MACE-MPA-0 (machine-learned potential) run on galena (lead sulfide) [Fm-3m], NaCl-type starting structure finished: volume per atom = 27.3 Å³ per atom; vs experiment: volume 26.15 Å³/atom (diffraction)
DFT-r2SCAN run on ZrWC2 [R-3m] finished: volume per atom = 11.5 Å³ per atom
SevenNet-0 (machine-learned potential) run on AuCuSn2 [Imm2], +1% biaxial strain parallel to (010) finished: volume per atom = 21.8 Å³ per atom
PW91 run on CsCl-type AuZn finished: volume per atom = 16.3 Å³ per atom; vs experiment: volume 15.58 Å³/atom (diffraction)
rev-vdW-DF2 run on CrTaTe4 [P-6m2] (remark: doubtful: the cells may be in different spin or electronic states, so their differences needn't come from the stated change) finished: volume per atom = 26.2 Å³ per atom
PET-MAD-S 1.6 (machine-learned potential) run on Nb4AsP3 [C2] finished: volume per atom = 16.4 Å³ per atom
DFT-PBE run on Sr2HfNbO6 [P4/mmm] finished: volume per atom = 13.8 Å³ per atom
DFT-PBEsol run on Sr2PbZrO6 [P4/mmm], P = 3 GPa finished: volume per atom = 14.3 Å³ per atom
DFT-PBE run on ZrMnAuIn [P4mm], +2% biaxial strain in the (110) plane finished: volume per atom = 19.7 Å³ per atom
rigid-ion Morse (force field) run on MgZn6O7 [C2/m], +1.2% uniaxial strain parallel to [010] finished: volume per atom = 9.2 Å³ per atom
PBE+SOC run on SiGe [P63/mmc] finished: volume per atom = 18.5 Å³ per atom
DFT-PBEsol run on ScZnAlO4 [R3m], +2% biaxial strain parallel to (0001) finished: volume per atom = 11.0 Å³ per atom
SevenNet-l3i5 (machine-learned potential) run on YBiIn2O6 [P-3m1], +4.5% biaxial strain in the (0001) plane finished: volume per atom = 15.6 Å³ per atom
DFT-PBEsol run on CuSi2 [I4/mcm] finished: volume per atom = 13.5 Å³ per atom
SevenNet-0 (machine-learned potential) run on ScAlN2 [P3m1], P = 16 GPa finished: volume per atom = 11.0 Å³ per atom
PBEsol+D3(BJ)-ATM run on zinc selenide [P4/nmm], -3% biaxial strain parallel to (001) finished: volume per atom = 20.0 Å³ per atom; vs experiment: unstrained ZnSe (F-43m): volume 22.55 Å³/atom (diffraction)